Simulation summary

K2ZnTe2 (C2/c) was studied in r2SCAN, where its lattice constant a equals 10.07 Å, its lattice constant b equals 14.10 Å and its lattice constant c equals 6.946 Å. Y2IrIn (P4/mmm) was studied in PBEsol, where its density of states within about 0.4 eV of the Fermi level equals 0.584 states/eV per atom. Within PBEsol, ordered Sn0.25Ge0.25Si0.5C (I-4) is found to have a volume of 12 Å³/atom. A neutral Mg vacancy in K2MgCl2I2 (I4/mmm) (35-atom cell) was studied in HISS, where its calculated widest gap near the Fermi level equals 4.936 eV, its calculated gap between filled and empty levels equals 0.362 eV, its net spin moment of the cell equals 2 μB and its largest spin moment on one atom equals 0.744 μB. Within r2SCAN, a neutral Mg vacancy defect (site 1 of 3) in Mg3CdZn3O7 (Cm) (28-atom supercell) is found to have a mean outward shift of the defect site's first shell of neighbours of 0.279 Å and a largest shift of a host atom of 0.418 Å. The (010) surface of Mg6SSe5 (C2/m) (17.2 Å film) was studied in HSE06, where its calculated smallest direct gap equals 2.055 eV. A neutral P vacancy defect (next to 6 Ti) in ordered Zr0.25Ti0.75Sb0.5P0.5 (P3m1) (32-atom supercell) was studied in PBEsol, where its density of states within about 0.4 eV of the Fermi level equals 0.555 states/eV per atom. YScCu (I4mm) was studied in SOGGA, where its density of states within about 0.2 eV of the Fermi level equals 1.332 states/eV per atom and its mean Fermi velocity equals 1.828 10⁵ m/s. ordered BaSn2.75Ge0.25 (Imm2) was studied in PBEsol, where its longitudinal speed of sound in a polycrystal equals 3.357 km/s, its transverse speed of sound in a polycrystal equals 1.960 km/s and its elastic Debye temperature equals 209.1 K. ZrTa4Nb3N8 (P3m1) was studied in PBEsol, where its energy of formation equals -1.4 eV/atom. ZrTiAs2Te2 (Imm2) was studied in r2SCAN, where its density of states within about 0.2 eV of the Fermi level equals 0.107 states/eV per atom. Y4In2O9 (Cm) was studied in PBEsol, where its mean electron mass equals 0.35 m_e. Within PBEsol, the (101) surface of Mo3Ge2Si4 (I4/mmm) (9.6 Å slab) is found to have a surface energy of 2.6 J/m2. In experiments on undoped CuWO4 (triclinic, wolframite-related, P-1), the band gap is 2.3 eV (300 K, optical absorption). Within r2SCAN, a Re-on-Cu substitution in triclinic copper tungstate (P-1) (1 in every 4 substituted) (remark: not the ground state) is found to have a calculated widest gap near the Fermi level of 0.424 eV and a calculated gap between filled and empty levels of 0.000 eV. The (110) surface of Cr2CoGe (F-43m) (8.1 Å slab) was studied in PBEsol (remark: doubtful), where its surface energy equals 2.2 J/m2. Within rMS-RPBEl, Pt4Pd5In4 (P-1) is found to have a density of states within about 0.4 eV of the Fermi level of 0.444 states/eV per atom. Mn2FePtNi2 (P4mm) was studied in PET-OMat-S (machine-learned potential), where its elastic constant C44 equals 99.48 GPa, its Poisson's ratio (Hill average) equals 0.336, its longitudinal speed of sound in a polycrystal equals 5.034 km/s, its transverse speed of sound in a polycrystal equals 2.502 km/s and its elastic Debye temperature equals 356.8 K. Within HSE06, the (110) surface of Ra2CaSeO6 (Fm-3m) (5.9 Å slab) (remark: doubtful: it includes the strain energy of another functional's geometry) is found to have a surface energy of 1.1 J/m2. Within HSE06, a neutral Se vacancy defect (next to 3 Al) in a sheet of InAlSe3 (45-atom supercell) is found to have a calculated widest gap near the Fermi level of 1.120 eV and a calculated gap between filled and empty levels of 1.120 eV. Within r2SCAN, the (11-20) surface of YNiAl4Ge2 (R-3m) (6.1 Å slab) is found to have a density of states within about 0.2 eV of the Fermi level of 0.365 states/eV per atom. Within HSE06, the (11-20) surface of Y2CuAs2 (P6_3/mmc) (8.1 Å slab) is found to have a calculated band gap of 0.0 eV. Hf2VSnSe8 (P2/m) was studied in r²SCAN+rVV10 (remark: not the ground state), where its density of states within about 0.4 eV of the Fermi level equals 0.299 states/eV per atom, its spin polarisation near the Fermi level equals 51.76 % and its largest spin moment on one atom equals 1.360 μB. Within PBEsol+D3(BJ), Rb2Ag4S3 (C2/m) is found to have a calculated gap between filled and empty levels of 0.079 eV. A neutral vanadium vacancy defect in Zr3V2Ge3 (P6_3/mcm) (32-atom supercell) was studied in r²SCAN+D3(BJ)-ATM, where its density of states within about 0.4 eV of the Fermi level equals 0.578 states/eV per atom. Within HSE06, Zn substituting for Cu in Cu2InAlS4 (I-42m) (1 in 8) is found to have a calculated widest gap near the Fermi level of 1.527 eV and a calculated gap between filled and empty levels of 0.000 eV. A Pd-on-Ni substitution in NiTeO (P4/nmm) (1 in every 8 substituted) was studied in AM05+U, where its density of states within about 0.4 eV of the Fermi level equals 0.519 states/eV per atom. Within HISS, a Ta-on-Ca substitution in CaPd2Ga3 (P6/mmm) (1 in every 6 substituted) is found to have a density of states within about 0.4 eV of the Fermi level of 0.292 states/eV per atom. Within rVV10, a neutral Mo vacancy (site 2 of 2) in WMo2SnS8 (P3m1) (36-atom cell) is found to have a density of states within about 0.4 eV of the Fermi level of 0.155 states/eV per atom. As measured, bulk As2O3 (monoclinic, P21/c) has a band gap of 4.0 eV. A sheet of As2O3 (C2) (2 layers) was studied in HSE06+D3, where its calculated band gap equals 5.0 eV. The (11-20) surface of InAlO3 (R3c) (7.7 Å slab) was studied in GW (G0W0 from r²SCAN), where its calculated band gap equals 4.2 eV. Within HSE06+D3, AsNbO4 (P-1) is found to have a calculated band gap of 4.0 eV. Within BEEF-vdW, a neutral Co vacancy defect in Co2NiCuAl4 (P4/mmm) (32-atom host supercell, chemical potentials taken from the elemental phases) (remark: doubtful: it includes the strain energy of another functional's geometry) is found to have a defect formation energy of 1.0 eV.